Calculated properties

Within HSE06, ordered Mg₀.₈Zn₀.₂Se (R3m, #160) is found to have a calculated energy gap of 3.0 eV.

Within r2SCAN, ZnIn₂SnP₄ (I4̄, #82) is found to have a calculated energy gap of 1.1 eV.

Pb₃CrO₆ (Cmc2₁, #36) was studied in PBEsol, where its calculated energy gap equals 1.3 eV.

Within HSE06, neodymium metaphosphate (C222₁, #20) (remark: 4f levels left out) is found to have a calculated energy gap of 7.5 eV.

Cu₂GaTe₃ (Cc, #9) was studied in r2SCAN, where its calculated energy gap equals 0.0 eV.

When LiTaO3 (R3c) is measured, the band gap is 4.7 eV. LiTaO3 (R-3c) was studied in B3LYP, where its calculated energy gap equals 5.0 eV.

Within HSE06, Li₂Ti₄O₉ (P3̄c1, #165) is found to have a calculated energy gap of 4.6 eV.

Within HSE06, La₂SeS₂ (P3̄m1, #164) is found to have a calculated energy gap of 3.0 eV.

Ba₂IrSiO₆ (Fm3̄m, #225) was studied in r2SCAN, where its calculated energy gap equals 0.0 eV.

Within HSE06, BaY₂PtO₅ (P4/mbm, #127) is found to have a calculated energy gap of 4.1 eV.

Within DD-RSH-CAM with spin-orbit coupling, cristobalite-type boron arsenate (I4̄, #82) is found to have a calculated energy gap of 9.5 eV.

Y₃GeN₂ (C2/m, #12) was studied in r²SCAN+D4, where its calculated energy gap equals 0.0 eV.

When Cd0.2Zn0.8Se (alloy, zincblende, F-43m) is measured, the band gap is 2.37 eV (film, 300 K, spectroscopic ellipsometry). Within HSE06, CdZn4Se5 (I-4) is found to have a calculated energy gap of 2.2 eV.

Within HSE06, EuCd₂I₆ (R3̄m, #166) is found to have a calculated energy gap of 2.1 eV.

When Zn2(BO3)(OH) (P21) is measured, the band gap is 5.33 eV (powder, 295 K, diffuse reflectance). Zn₂(BO₃)(OH) (P2₁, #4) was studied in an optimally tuned hybrid with spin-orbit coupling, where its calculated energy gap equals 6.8 eV.

Li2GeN2 (P21/c) was studied in r²SCANh, where its calculated energy gap equals 4.2 eV.